Sr2Nb2O7 [P41212] / HSE06 / calculated least direct gap: 2.32 eV; vs experiment: Sr2Nb2O7 (layered perovskite, Cmc21): band gap = 3.9 eV
palladium iridium telluride Pd5IrTe4 [C2, monoclinic] / r²SCAN / formation energy: -0.30 eV/atom
NaLiCdSiTe4 [I-4] / HSE06+D3 / net magnetic moment: 0.00 μB/atom
D024 ZrPt3 [P63/mmc, hexagonal] / r²SCAN / shear modulus: 108 GPa / Young's modulus: 283 GPa
rubidium hafnium tantalum nitride RbHf4Ta2N9 [P-1, triclinic] / r²SCAN / net magnetic moment: 0.00 μB/atom
intermetallic MgHg2 [P63/mmc, hexagonal] / HSE06 / calculated band gap: 0.00 eV; vs experiment: MgHg2 (tI6 (MoSi2), I4/mmm): band gap = 0 eV (a metal, no gap)
intermetallic CaNi4Ga6 [P-6m2, hexagonal] / r²SCAN / net magnetic moment: 0.00 μB/atom
B7 Br1 Cu16 In8 Pb1 Se31 [P1, triclinic] / r2SCANh / volume: 21.2 Å³/atom
barium tantalum oxide BaTa2O6 [P-31m, trigonal] / r²SCAN / shear modulus: 39 GPa / Young's modulus: 104 GPa
intermetallic Sc2RuGa (331) [Fm-3m, cubic] / r²SCAN / work function: 3.66 eV
Ti2W3N5 [Amm2] / r²SCAN / shear modulus: 253 GPa / Young's modulus: 617 GPa
manganese cobalt carbide MnCoC [P21/c, monoclinic], (100)-oriented surface / r²SCAN / surface energy: 1.64 J/m2
AlZr3Si2Te3 [Pmmn] / r2SCAN+rVV10 / shear modulus: 47 GPa / Young's modulus: 117 GPa
Bi3 C4 Cs1 K1 Se1 [Pm, monoclinic] / r2SCAN+rVV10 / density: 5.29 g/cm³ / energy above competing phases: 149 meV/atom / cohesive energy: 4.54 eV/atom / states at Fermi level: 0.15 per eV per atom
cesium lanthanum silver selenide CsLa2AgSe4 [Cmcm, orthorhombic], elements: metals / r2SCAN+rVV10 / energy of the cheapest swap of two unlike atoms: 2.27 eV
F1 Ir1 O15 Pt7 (01-11) [P31, trigonal] / r²SCAN (remark: may be polar) / surface energy: 1.71 J/m2
intermetallic CsHf2Ta7Bi2 [P4/nmm, tetragonal] / a learned potential, on a structure that the potential relaxed and DFT didn't / volume by a learned potential, on a structure that it relaxed and DFT didn't: 26.01 Å³ per atom / formation energy by a learned potential, on a structure that it relaxed and DFT didn't: -0.077 eV per atom / energy above rivals by a learned potential, on a structure that it relaxed and DFT didn't: 73 meV per atom
Ga1 In2 Li1 Sb2 Te2 (114) [P-4m2, tetragonal] / r2SCAN+rVV10 / surface energy: 0.50 J/m2
Ga1 Ge1 Te1 [R-3m, rhombohedral] / HSE06 / calculated least direct gap: 0.91 eV
RbNaCa2I6 [C2/m] / r2SCAN+rVV10 / net magnetic moment: 0.00 μB/atom
europium gallium oxide Eu3GaO [P21/m, monoclinic], (021)-oriented surface / r²SCAN / surface energy: 0.70 J/m2
thorium titanium oxide ThTi2O6 [P-31m, trigonal] / r²SCAN / volume: 12.6 Å³/atom; vs experiment: ThTi2O6 (C2/m): volume = 12.86 Å³/atom (diffraction)
magnesium zinc beryllium oxide MgZn2BeO4 [I-42m, tetragonal] / HSE06 / calculated least direct gap: 3.98 eV
zinc beryllium fluoride ZnBeF4 [I41/amd, tetragonal] / r²SCAN / shear modulus: 39 GPa / Young's modulus: 105 GPa
aluminum sulfide Al2S3 [R-3c, rhombohedral] / HSE06 / calculated band gap: 3.38 eV; vs experiment: Al2S3 (P61): band gap = 4.1 eV
Cu2 O4 S1 [Fddd, orthorhombic] / r²SCAN / shear modulus: 23 GPa / Young's modulus: 60 GPa
barium ruthenium oxide BaRuO3 [P3, trigonal] / r²SCAN / calculated band gap: 0.56 eV
intermetallic Mn3Ga7 (001) [C2/m, monoclinic] / r²SCAN / surface energy: 0.78 J/m2
B3 Be12 C9 Ge1 N3 Si8 [P63cm, hexagonal] / r²SCAN / volume: 8.9 Å³/atom
strontium oxide SrO [P-3m1, trigonal] / r²SCAN / formation energy: -2.95 eV/atom; vs experiment: SrO (NaCl type, Fm-3m): formation enthalpy = -592 kJ/mol (298 K)
BaSrLuH7 [C2/c] / HSE06 / calculated least direct gap: 3.00 eV
lithium nickel oxide Li2Ni31O32 [R-3m, rhombohedral] / r²SCAN / shear modulus: 94 GPa / Young's modulus: 245 GPa